{"compound": "Al4NPAs2", "space_group": "P-42m", "system": "+2% biaxial strain in the (001) plane", "method": "PET-MAD-S 1.6 (machine-learned potential)", "cell volume per atom [Å³/atom]": 18.8}
{"compound": "Al3PSb2", "space_group": "No. 119", "system": "-0.5% biaxial strain in the (110) plane", "method": "DFT (PBEsol)", "lowest zone-center optical phonon frequency (negative if imaginary) [cm⁻¹]": 56.90, "orientation-averaged phonon thermal conductivity at 300 K [W/m-K]": 22.19, "κL perpendicular to c at 300 K [W/m-K]": 24.89, "mean κ_lat of the monoisotopic crystal at T = 300 K [W/m-K]": 22.48}
{"compound": "HfPdZn2", "space_group": "No. 123", "method": "HISS", "lowest zone-center optical phonon frequency (negative if imaginary) [cm⁻¹]": 80.57}
{"compound": "LaScGa2", "space_group": "No. 123", "system": "+1% uniaxial strain along [001]", "method": "hybrid DFT (HSE06)", "lowest zone-center optical phonon frequency (negative if imaginary) [cm⁻¹]": 85.04}
{"compound": "NiB4", "space_group": "R-3m", "method": "MACE-MPA-0 (machine-learned potential)", "cell volume per atom [Å³/atom]": 7.4}
{"compound": "TiSn2S5Se", "space_group": "No. 156", "method": "rVV10", "compression modulus [GPa]": 38}
{"compound": "Pb4ZnSe2Te3", "space_group": "No. 160", "method": "GFN1-xTB (tight binding)", "cell volume per atom [Å³/atom]": 27.6}
{"compound": "BaMgCu2", "space_group": "No. 166", "method": "MACE-MPA-0 (machine-learned potential)", "remark": "without LO-TO splitting", "highest phonon wavenumber at q = 0 (without LO–TO splitting) [cm⁻¹]": 264}
{"compound": "KAuS", "space_group": "No. 63", "method": "DFT (PBEsol)", "cell volume per atom [Å³/atom]": 26.9, "expt.": "volume 26.89 Å³/atom (diffraction)"}
{"compound": "CV2", "space_group": "No. 164", "method": "vdW-DF-cx", "D(E) averaged from about 0.4 eV below to about 0.4 eV above EF [states/eV per atom]": 0.601}
{"compound": "Eu2Cu2SiGe", "space_group": "No. 187", "system": "on the lattice of Ca2Cu2SiGe", "method": "DFT (PBEsol)", "magnetic moment [μB per atom]": 2.18}
{"compound": "Sc2BAlN4", "space_group": "No. 156", "method": "hybrid DFT (HSE06)", "calculated electronic band gap [eV]": 3.76}
{"compound": "TaCrC", "space_group": "No. 156", "method": "hybrid DFT (HSE06)", "remark": "doubtful: the cells may be in different spin or electronic states, so their differences needn't come from the stated change; without LO-TO splitting", "highest phonon wavenumber at q = 0 (without LO–TO splitting) [cm⁻¹]": 690}
{"compound": "Mg2ZrO4", "space_group": "No. 74", "method": "vdW-DF", "calculated electronic band gap [eV]": 3.75}
{"compound": "CdHgS2", "space_group": "P-4m2", "system": "3 + 3 superlattice", "method": "DFT (r2SCAN)", "density [g/cm^3]": 6.090, "mean nearest-neighbor separation [angstrom]": 2.554, "lattice parameter along the a axis [angstrom]": 4.177, "c-axis length [angstrom]": 17.69, "average distance d_avg from Cd to the 4 nearest atoms [angstrom]": 2.546, "average distance d_avg from Hg to the 4 nearest atoms [angstrom]": 2.566}
{"compound": "MgPbF6", "space_group": "No. 225", "method": "hybrid DFT (HSE06)", "calculated electronic band gap [eV]": 5.22}
{"compound": "Gd3ZrO", "space_group": "P-4m2", "method": "PBEsol+U", "D(E) averaged from about 0.4 eV below to about 0.4 eV above EF [states/eV per atom]": 0.936, "max. atomic spin moment ms [μ_B]": 6.983}
{"compound": "W3TiCN3", "space_group": "No. 99", "method": "hybrid DFT (HSE06)", "calculated electronic band gap [eV]": 0.00}
{"compound": "Ba2Pb2SbSe2Br", "space_group": "No. 139", "method": "HLE16", "mean high-frequency relative permittivity": 7.427, "static refractive index n(0) averaged over directions": 2.725}
{"compound": "V2S3", "space_group": "R-3c", "system": "at 4 GPa", "method": "hybrid DFT (HSE06)", "lowest zone-center optical phonon frequency (negative if imaginary) [cm⁻¹]": 127.9}
{"compound": "BN", "space_group": "F-43m", "system": "-1.5% uniaxial strain along [111]", "method": "GLLB-SC", "calculated minimum direct band gap [eV]": 11.23, "expt.": "BN (hexagonal layered, P63/mmc): smallest direct gap 6.36 eV (film, 300 K, photocurrent excitation spectroscopy)"}
{"compound": "V5Pd", "space_group": "No. 65", "method": "SevenNet-l3i5 (machine-learned potential)", "lowest zone-center optical phonon frequency (negative if imaginary) [cm⁻¹]": -51.65}
{"compound": "Zr3TaC", "space_group": "No. 221", "system": "on the lattice of Ti3TaC", "method": "DFT (PBEsol)", "D(E) averaged from about 0.2 eV below to about 0.2 eV above EF [states/eV per atom]": 0.673}
{"compound": "Ti2WAl", "space_group": "No. 225", "method": "hybrid DFT (HSE06)", "formation enthalpy [eV per atom]": -0.27}